Computed values

GLLB-SC run on SnCl4 [No. 13] finished: theoretical min. direct gap = 4.462 eV
DFT (PBEsol) run on GaAlO3 [No. 8], +1.5% (001) biaxial strain finished: theoretical min. direct gap = 3.072 eV; vs observed: GaAlO3 (alloy, R-3c): band gap = 6.45 eV (film, XPS energy-loss onset)
HSE06@PBE run on NaLiMg2F6 [No. 38] finished: theoretical min. direct gap = 9.437 eV
DFT (r2SCAN) run on Cu2ScAlO4 [No. 12], uniaxial strain ε = -0.5% along [010] finished: theoretical min. direct gap = 2.348 eV
DFT (PBEsol) run on Ba2ScNbO6 [Pmm2] finished: theoretical min. direct gap = 1.216 eV
HSE06@PBE run on ZnSiN2 [No. 160] finished: theoretical min. direct gap = 2.055 eV
HSE06@PBE run on W2Mo2Se7Te [No. 6] finished: theoretical min. direct gap = 1.651 eV
r²SCAN+D3(BJ)-ATM run on BaZnOS [No. 63], uniaxial strain ε = -1% along [100] finished: theoretical min. direct gap = 3.075 eV
DFT (r2SCAN) run on Ga2ScInN4 [No. 10] finished: theoretical min. direct gap = 1.373 eV
hybrid DFT (HSE06) run on TiSnTeSSe2, isolated sheet, biaxial in-plane strain ε = +1% (remark: doubtful: the step to a band edge, which was taken from another method's bands, may not hold here) finished: theoretical min. direct gap = 0.513 eV
B3LYP run on wurtzite CuI [P63mc], +1.6% uniaxial strain along [0001] finished: theoretical min. direct gap = 2.645 eV; vs observed: unstrained CuI (F-43m): band gap = 3.0 eV (approximate)
DFT (PBE) run on ScAlO3 [No. 161], uniaxial strain ε = +2% along [1-100] finished: theoretical min. direct gap = 4.765 eV
r²SCAN+rVV10 run on ordered TiCl1.5I1.5 [No. 6] (remark: doubtful: the gap is so narrow that the bands may be crossed or inverted) finished: theoretical min. direct gap = 0.276 eV
GFN1-xTB (tight binding) run on AgCuCl2 [No. 156], +1.2% (0001) biaxial strain finished: theoretical min. direct gap = 1.739 eV
DFT (LDA) run on Ge2Y2Te5 [P-3m1], +0.75% biaxial strain in the (0001) plane finished: theoretical min. direct gap = 0.777 eV
r²SCAN+rVV10 run on ordered In0.25Ga0.75Te [No. 156], at the lattice parameters of InGa3Se4 finished: theoretical min. direct gap = 1.895 eV
GW (G0W0 from PBE) run on orthorhombic InS [No. 58] finished: theoretical min. direct gap = 2.214 eV; vs observed: smallest direct gap = 2.58 eV (orthorhombic, single crystal, 10 K, optical absorption)
HSE06@PBE run on Ge4STe3 [Pm] (remark: doubtful: the step to a band edge, which was taken from another method's bands, may not hold here) finished: theoretical min. direct gap = 0.469 eV
PBE0 run on LaLuF6 [No. 10] finished: theoretical min. direct gap = 9.921 eV
hybrid DFT (HSE06) run on wurtzite BeO [P63mc] finished: theoretical min. direct gap = 9.506 eV; vs observed: band gap = 10.59 eV (ground-state structure, not zinc-blende; at Γ)
HSE06+D3(BJ) run on SnO [No. 31], uniaxial strain ε = -1% along [001] finished: theoretical min. direct gap = 2.624 eV; vs observed: unstrained SnO (P4/nmm): smallest direct gap = 2.5 eV
DFT (LDA) run on ordered Ge0.25Si0.75O2 [No. 5], at p = 8 GPa finished: theoretical min. direct gap = 4.697 eV
mBJ run on InGa3As3Sb [No. 8], uniaxial ε_[001] = +4.5%, ε⊥ = 0 (remark: doubtful: the gap is so narrow that the bands may be crossed or inverted) finished: theoretical min. direct gap = 0.063 eV
DFT (PBEsol) run on cubic perovskite BaTiO3 finished: theoretical min. direct gap = 1.873 eV; vs observed: band gap = 3.41 eV (thermal gap from high-temperature equilibrium conductivity (above 600 C), conductivity minimum vs PO2)
DFT (r2SCAN) run on WSSe, isolated sheet finished: theoretical min. direct gap = 1.857 eV
r²SCAN+rVV10 run on HfCl4 [No. 13] finished: theoretical min. direct gap = 4.397 eV
HSE06@PBE run on ZrSnS4, isolated sheet, biaxial in-plane strain ε = +0.5% finished: theoretical min. direct gap = 1.858 eV
DFT (PBE) run on pyrochlore Pb2Ta2O7, at p = 3 GPa finished: theoretical min. direct gap = 1.689 eV
DFT (PBEsol) run on InGaO3 II, at p = 1.5 GPa finished: theoretical min. direct gap = 1.809 eV; vs observed: InGaO3 (β-Ga2O3 type, C2/m) at ambient pressure: band gap = 3.3 eV (approximate)
DFT (PBEsol) run on InScAlN3 [No. 156] finished: theoretical min. direct gap = 1.278 eV
DFT (PBEsol) run on CuInW2O8 [No. 15] finished: theoretical min. direct gap = 0.722 eV
PBE+D3 run on ordered Ge0.5Si0.5O2 [No. 5] finished: theoretical min. direct gap = 4.407 eV